Simulation summary

| formula | symmetry | system | theory | calculated band gap [eV] | experimental value |
|---|---|---|---|---|---|
| rhombohedral Cr2 Cu1 I1 O6 | R3 | - | HISS | 2.63 | - |
| monoclinic C<sub>4</sub>H<sub>3</sub>N<sub>3</sub> | Pc | - | HSE06+D3 | 5.46 | - |
| orthorhombic AgCNS | - | +3% biaxial strain in the (001) plane, other dimensions held | TM | 2.26 | AgCNS (C2/c): band gap 3.4 eV (powder, nanostructure, diffuse reflectance) |
| cubic Ag1 Al1 Pt1 Sc1 | F-43m | - | HLE17 | 0.00 | - |
| zincblende cadmium selenide | F-43m | +0.8% biaxial strain in the (110) plane | DFT (PBEsol) | 0.42 | unstrained CdSe (zincblende, F-43m): band gap 1.67 eV |
| orthorhombic Bi1 O1 Sb1 Se2 | Cmc2<sub>1</sub> | - | EV93 | 0.67 | - |
| orthorhombic Ge1 Rb2 Sb2 | Ibam | - | HSE06 hybrid DFT | 1.06 | - |
| Po3AsP | P2/c | +2.25% biaxial strain in the (100) plane | HSE12s | 0.00 | - |
| RaMgSbH | P3m1 | - | SCAN+rVV10 | 2.08 | - |
| cubic O6 Pb2 Sr1 Ti1 | F-43m | - | MS2 | 2.32 | - |
| triclinic Cd2 Pb1 Se4 Zn1 | P1 | Cm order with 46% unlike pairs | HSE06 hybrid DFT | 0.96 | - |
| W2Ir4CuNi | P4/nmm | +3% biaxial strain in the (001) plane | DFT (PBEsol) | 0.00 | - |